With r2SCAN+rVV10, we obtain for Pd7InAs2 (I4/mmm, no. 139) a bulk modulus K of 162 GPa.
Calculations on Rb2TcCl6 (rubidium hexachlorotechnetate) (Fm-3m, no. 225) with r2SCAN+rVV10 yield a V/N of 27 Å³/atom.
Calculations on CoPd2F9 (P321) with r²SCAN yield a calculated energy gap of 0.0 eV.
Calculations on Li2AgIn(110) surface (F-43m, no. 216) with r²SCAN yield a surface energy of 0.8 J/m2.
With r²SCAN, we obtain for Ti4InAlN2 (Pmma) (remark: without scattering by electrons; metallic, and in good metals electrons carry most of the heat; the lattice part leaves out scattering by electrons, so may be too high) a lattice thermal conductivity along the a axis at 300 K from the Boltzmann transport equation with r2SCAN of 7.44 W/mK, a κ_L along b at 300 K (r2SCAN, phonon BTE) of 18.41 W/mK, a r2SCAN BTE lattice thermal conductivity along c at 300 K of 9.45 W/mK, a lattice contribution to the thermal conductivity at 300 K (directional average, single isotope per element, r2SCAN + BTE) of 12.07 W/mK and a lattice thermal conductivity along the most conductive direction at 300 K (BTE, r2SCAN) of 18.41 W/mK.
With r²SCAN, we obtain for Sr3Ta5O15 (P4/mbm, no. 127) a net magnetization of 0.0 Bohr magnetons per atom.
Calculations on ZnMnTi2O6 (R3, no. 146) with r²SCAN yield a largest site-resolved magnetic moment of 4.05 μ_B, a spontaneous magnetization of 0.00 T and an energy gain of the FM state over the most stable alternative spin configuration of -5 meV per magnetic atom.
As measured, Cu2ZnSnS4 (I-42m) has a thermal conductivity of 3 W/(m K) (300 K, measured total conductivity of a poor electrical conductor). With Boltzmann equation in r2SCAN, we obtain for Cu2ZnSnS4 (I-42m) (temperature: 300) an average lattice thermal conductivity at 300 K from the Boltzmann transport equation with r2SCAN of 9.75 W/mK, a minimum over directions of the r2SCAN lattice thermal conductivity (LTC) at 300 K of 9.30 W/mK, a ratio of maximum to minimum directional lattice thermal conductivity at 300 K from the Boltzmann transport equation with the r2SCAN functional of 1.07, a mean relative phonon linewidth at 300 K (BTE, r2SCAN) of 1.99 % and a r2SCAN BTE coherent share of κ_lat at 300 K of 1.64 %.
Experiment gives Er3Al5O12 (Ia-3d) a volume of 10.78 Å³/atom (293 K, diffraction). With r2SCANh, we obtain for erbium aluminum garnet (ErAG) a V/N of 11 Å³/atom.
With HSE06, we obtain for ZrSnSe4 (Imm2) a calculated smallest direct gap of 1.21 eV.
Calculations on Hf3Tc2Tl (P4/mmm, no. 123) with Ziman's formula (on r2SCAN's electron-phonon coupling, with PBEsol's spin-orbit correction) yield a d ln ρ_e-ph/dT at T = 300 K (r2SCAN, SOC-corrected where applicable) of 0.357 % per K.
Calculations on MgZnO2 (P3m1, no. 156) with Meep, on r2SCAN with the gap of HSE06 yield an efficiency η of a metalens zone (λ = 633 nm) of 16.4 %.